KNaMn$_2$F$_7$ (space group Imma, no. 74) / PBE+U / mean atomic volume 15.0 Å³ per atom
cubic VN / revPBE / mean atomic volume 8.9 Å³ per atom; vs experiment: volume = 8.79 Å³/atom (diffraction)
Na2TaNbO6 (space group R-3) / GGA-PBEsol / mean atomic volume 11.9 Å³ per atom
CoIn2Ni (space group P4/mmm) / GGA-PBE / mean atomic volume 15.6 Å³ per atom
PtAuSn$_8$ (space group C222, no. 21), (010) biaxial strain, ε = +1.2% / PET-OMAD-S (machine-learned potential) / mean atomic volume 24.4 Å³ per atom
ScInTiSiO7 (space group P1) / DFT-LDA / mean atomic volume 12.2 Å³ per atom
AgNiAsCl (space group R3m, no. 160) / PET-OMat-S (machine-learned potential) / mean atomic volume 18.5 Å³ per atom
MnFePd3Co3 (space group P2/m), +4.5% biaxial strain in the (010) plane / PET-OMat-S (machine-learned potential) / mean atomic volume 13.4 Å³ per atom
TaSnW$_2$S$_8$ (space group Pmm2, no. 25) / DFT-LDA / mean atomic volume 18.4 Å³ per atom
Pb$_2$ZrTiO$_4$S$_2$ (space group I4mm, no. 107) / MACE-MPA-0 (machine-learned potential) / mean atomic volume 18.5 Å³ per atom
stannite Cu$_2$CdSnSe$_4$ (space group I-42m, no. 121) / GGA-PBEsol / mean atomic volume 24.0 Å³ per atom; vs experiment: volume = 24.26 Å³/atom (diffraction)
Pr$_2$Ni$_3$Ge$_5$ (space group Ibam, no. 72) / GGA-PBE / mean atomic volume 17.6 Å³ per atom
Cd$_3$S$_2$Se (space group P-3m1, no. 164) / DFT-LDA / mean atomic volume 20.3 Å³ per atom
Ba$_2$ZrTiO$_6$ (space group Pmm2, no. 25), 2 GPa / GGA-PBEsol / mean atomic volume 13.7 Å³ per atom
PbHF (space group F-43m, no. 216) / GGA-PBEsol / mean atomic volume 16.2 Å³ per atom
WVSi$_2$ (space group Pmm2, no. 25), (010) biaxial strain, ε = +3.6% / PET-OMAD-S (machine-learned potential) / mean atomic volume 14.1 Å³ per atom